1T-PtSe$_{2}$, under biaxial strain of +2.4% in the (0001) plane, other dimensions fixed
functional: PBE+D3(BJ)
remark: without LO-TO splitting
ω$_{max}$(Γ): 209 cm^-1

Ti$_{2}$MoN$_{3}$ (space group Immm)
functional: r²SCAN
lattice parameter a: 2.983 Å
unit-cell parameter b: 4.266 Å
c: 9.152 Å
theoretical density: 6.665 g/cc
mean distance to the closest neighbouring atom: 2.102 Å
shortest bond length from Ti to its first coordination sphere: 2.079 Å

cubic Cs$_{3}$Sb, pressure: 1.5 GPa
functional: PBE
m$_{e}$*: 0.36 m_e

α-CsReO$_{4}$
functional: PBEsol
formation energy: -1.86 eV/atom
measured: CsReO4 (Pnma): formation enthalpy -1104 kJ/mol (evaluated thermochemical data)

PbCr2O4 (space group Ama2)
functional: r²SCAN
magnetization M: 0.86 μ_B/atom

B$_{6}$N$_{5}$Sb (space group R32)
functional: TPSS
remark: doubtful: it includes the strain energy of another functional's geometry
formation energy: -0.27 eV/atom

CsAsI$_{4}$ (space group Cmmm)
functional: SCAN
remark: doubtful: it includes the strain energy of another functional's geometry
formation energy: -0.78 eV/atom

Si$_{3}$CGe$_{2}$ (space group P3m1), biaxially strained by -1.5% in the (10$\bar{1}$0) plane
functional: PBEsol
volume: 17.0 Å³ per atom

Li$_{5}$Ta$_{4}$O$_{8}$ (space group F$\bar{4}$3m)
functional: PBE
remark: doubtful: the cells may differ in a second way, such as a distortion that only some of them made, so their differences needn't come from the stated change
volume: 9.5 Å³ per atom

CaFe2P2 (space group I4/mmm)
functional: PET-OMat-S (machine-learned potential)
volume: 14.4 Å³ per atom
measured: volume 14.84 Å³/atom (diffraction)

Pb2BiNbO6 (space group P4/mmm)
functional: PBEsol
theoretical density: 9.050 g/cc
mean distance to the closest neighbouring atom: 2.218 Å
lattice parameter a: 4.211 Å
c: 8.405 Å
mean distance d$_{avg}$ of the 2 nearest atoms from the Nb site: 1.913 Å

Lu$_{3}$CuS$_{3}$Te$_{2}$ (space group P$\bar{6}$2m), biaxially strained by +3% in the (10$\bar{1}$0) plane
functional: PBEsol+D3
calculated direct band gap: 1.474 eV

GaAlO$_{3}$ (space group R3), biaxially strained by +0.75% in the (0001) plane
functional: PBE
volume: 9.9 Å³ per atom

PbZn$_{3}$Se$_{2}$Te$_{2}$ (space group Pm)
functional: LDA
directional harmonic mean hole mass ⟨1/m$_{h}$*⟩⁻¹: 0.475 m_e

TaNbSe2Te2 (space group P3m1)
functional: optB88-vdW
volume: 25.8 Å³ per atom

CdMnS$_{2}$ (space group Cm)
functional: PBEsol
shortest bond length from Cd to its first coordination sphere: 2.522 Å
longest Cd–X distance (X = first-shell neighbor): 2.540 Å

Sr3Ni6P2Sb4 (space group Immm)
functional: PBE
lattice parameter a: 4.220 Å
unit-cell parameter b: 10.65 Å
c: 13.01 Å

CoNi$_{2}$Cu$_{2}$ (space group R3m), biaxially strained by +0.75% in the (0001) plane
functional: r²SCAN
out-of-plane strain ε$_{⊥}$ for the (0001) orientation: -0.453 %

Rh (space group Fm-3m)
functional: AM05
volume: 13.5 Å³ per atom
measured: volume 13.75 Å³/atom (diffraction)

Zn2InGaO5 (space group P63/mmc)
functional: PBEsol
lattice parameter a: 3.306 Å
c: 22.41 Å
theoretical density: 6.190 g/cc
mean distance to the closest neighbouring atom: 1.976 Å
measured: a = 3.291, c = 22.485 Å (single crystal, single-crystal XRD)

ZrHfO$_{4}$ (space group I4$_{1}$/a)
functional: PW91
calculated direct band gap: 4.296 eV

anatase TiO2 (space group I41/amd)
functional: PBEsol
directional harmonic mean hole mass ⟨1/m$_{h}$*⟩⁻¹: 1.401 m_e
measured: hole mass 0.8 m_e (anatase)

Sc$_{2}$GaY$_{2}$N$_{5}$ (space group I4/mmm), under uniaxial strain of +0.5% in the [100] direction
functional: PBEsol
volume: 12.4 Å³ per atom

WSi$_{3}$C$_{4}$ (space group P3m1)
functional: PBE
formation energy: -0.03 eV/atom